orthorhombic zinc monoantimonide by BLYP => longitudinal speed of sound 3.43 km/s, transverse speed of sound 2.04 km/s, Debye temperature 222 K; vs expt.: longitudinal speed of sound = 3.91 km/s (at room temperature, from ultrasonic elastic constants), transverse speed of sound = 2.25 km/s (at room temperature, from ultrasonic elastic constants), Debye temperature = 225 K (orthorhombic, 80 K)
LiBa₄Ga₅Se₁₂ (space group P4̄2₁c) by B3LYP => theoretical least direct gap 2.95 eV
Mg3Al2Si3O12 (space group Ia-3d) by B3LYP => theoretical least direct gap 7.39 eV; vs expt.: band gap = 8.7 eV (pyrope, 300 K, normal-incidence specular reflectance)
BaNiF₄ (barium nickel fluoride) (space group Cmc2₁) by r²SCAN+D3, with HSE06's ε∞ => static dielectric constant 10
hexagonal tantalum disilicide by r²SCAN+rVV10 => net magnetic moment 0.0 μB/atom
alpha-uranium disilicide by HSE06 => volume 19 Å³/atom; vs expt.: volume = 18.14 Å³/atom (diffraction)
rutile-type osmium dioxide by BEEF-vdW => spin moment of Os 0.00 μB
K3SbS4 (space group Cmc21) by revPBE (remark: the highest polar mode's) => TO phonon at Γ 354 cm⁻¹